Simulation summary

crystal	symmetry	case	experiment	theory	remark	result
rhombohedral Al1 Sb1 Te1 Zn1	R3m	-	-	HSE	-	E_form -0.44 eV/atom
monoclinic Al1 Ca2 Tl3	Cm	-	-	HSE12	-	average DOS within approximately ±0.2 eV of the Fermi level 0.343 states/eV per atom
Hf2Co	P-3m1	on the lattice of Hf2Ru	-	GGA-PBEsol	-	minimum optical phonon frequency ω_min at the Γ point (imaginary modes negative) -53.46 1/cm
Hg3Zn2Te5	I-4m2	+1.2% uniaxial strain along [001]	-	Stillinger-Weber (force field)	without LO-TO splitting	highest Γ-point phonon frequency 258 1/cm
cubic Cd1 Ni1 Rh1 Tl1	F-43m	-	-	HISS	-	atomic volume 16.0 Å^3/atom
tetragonal ordered Ca3Mg0.5Cd1.5Ga	I4mm	-	-	SOGGA	-	atomic volume 26.0 Å^3/atom
monoclinic H1 La1 Se1 Te1	Pm	-	-	M08-SO	-	theoretical bandgap 4.18 eV
trigonal ordered Hf0.6Zr0.4S1.2Se0.8	P3m1	pressure: 0.5 GPa	-	HSE06+D3(BJ)	-	theoretical smallest valence-to-conduction band gap at the same k-point 1.377 eV
monoclinic Ag1 C1 N1 O1	P2_1/m	-1% equibiaxial strain in (001)	-	GLLB-SC	-	theoretical bandgap 4.83 eV
orthorhombic Ag3 Al5	Cmm2	-	-	LDA	doubtful: it includes the strain energy of another functional's geometry	E_form -0.05 eV/atom
orthorhombic Be2 O1 Te1	Cmmm	-	-	mBJ	doubtful	electron band mass 0.38 m_e
Cu3AsSe4	I-42m	+0.8% uniaxial strain along [001]	-	HISS	-	atomic volume 21.4 Å^3/atom
hexagonal Lu1 Ni1 Zn1	P-62m	-	-	GGA-PBEsol	-	E_form -0.31 eV/atom
post-perovskite MgGeO3	Cmcm	-	-	GGA-PBEsol	-	ω_max(Γ) of the simulation cell 725.3 1/cm
Sr2AlO3H	I4mm	-1.5% biaxial strain in the (110) plane	-	HSE	-	theoretical smallest valence-to-conduction band gap at the same k-point 6.002 eV
trigonal Cu2 Mg1 Si2 Y1	P-3m1	-	-	GGA-PBEsol	-	atomic volume 16.1 Å^3/atom
trigonal Al8 Ba1 Y3	P3m1	-	-	SCAN	-	average DOS within approximately ±0.4 eV of the Fermi level 0.512 states/eV per atom
SnSiO4	Cmmm	-1% uniaxial strain along [001]	-	GGA-PBEsol	without LO-TO splitting	highest Γ-point phonon frequency 829 1/cm
triclinic As3 B6 P1 Sb2	P1	-	-	r²SCAN	-	harmonic mean of the directional hole effective masses 0.231 m_e; ω_max(Γ) of the simulation cell 726.5 1/cm; excess enthalpy over a mechanical mixture of Imm2 B3As2Sb and Imm2 B3P2Sb 2.742 meV/atom
TaMo2WN4	Amm2	-	-	SCAN	-	average DOS within approximately ±0.4 eV of the Fermi level 0.410 states/eV per atom
rutile-type SiO2	-	-1% uniaxial deformation along [100]	unstrained SiO2 (P42/mnm): optical gap 8.75 eV (single crystal, 290 K, optical absorption threshold)	GGA-PBEsol	-	theoretical smallest valence-to-conduction band gap at the same k-point 5.428 eV
rhombohedral Ba1 F6 Si1	R-3m	+2% uniaxial deformation along [0001]	unstrained Ba1 F6 Si1 (R-3m): a = 7.198, c = 7.02 Å (180 K); unstrained Ba1 F6 Si1 (rhombohedral, R-3m): density 4.29 g/cm³	HSE	-	lattice parameter a 7.221 Å; unit cell dimension c 7.156 Å; density 4.307 g/cm^3; mean distance to the closest neighbouring atom 1.833 Å; d_min(Ba–first shell) 2.809 Å; maximum first-shell bond length around barium 2.918 Å
half-Heusler TaRuSb	-	+3.6% uniaxial deformation along [001]	-	r²SCAN	-	theoretical smallest valence-to-conduction band gap at the same k-point 2.007 eV
tetragonal Al1 Ga1 Se5	I-4	-	-	GGA-PBEsol	-	bulk modulus 26 GPa
PbSn4SeTe4	I4mm	+2% biaxial strain in the (100) plane	-	N12	-	atomic volume 32.6 Å^3/atom
cubic Ga2 O7 Si2	Fd-3m	-	-	GGA-PBEsol	-	theoretical bandgap 1.61 eV
MgHg2Be2S5	Imm2	-	-	r²SCAN	-	E_form -0.83 eV/atom
Fr2Mn2BrCl5	Amm2	-	-	r2SCAN+rVV10	not the ground state	atomic volume 29.3 Å^3/atom
hexagonal Pt5 W1	P-62m	-	-	EAM (force field)	without LO-TO splitting	highest Γ-point phonon frequency 148 1/cm
CrCl3	R-3c	on the lattice of MoCl3	unstrained CrCl3 (rhombohedral low-temperature phase, R-3): saturation moment per atom 0.75 μB (in a saturating field, 2 K, magnetization)	GGA-PBEsol	-	net magnetization 0.00 μB/atom
rhombohedral B1 Se1	R-3m	+1.6% equibiaxial strain in (0001)	-	GW (G0W0@r2SCAN)	-	theoretical smallest valence-to-conduction band gap at the same k-point 4.047 eV
rhombohedral ordered Sr0.5Ca1.5Rh3Mg	R3m	-	-	TPSS	doubtful: it includes the strain energy of another functional's geometry	excess enthalpy over a mechanical mixture of R-3m Ca2Rh3Mg and R-3m Sr2Rh3Mg 4.526 meV/atom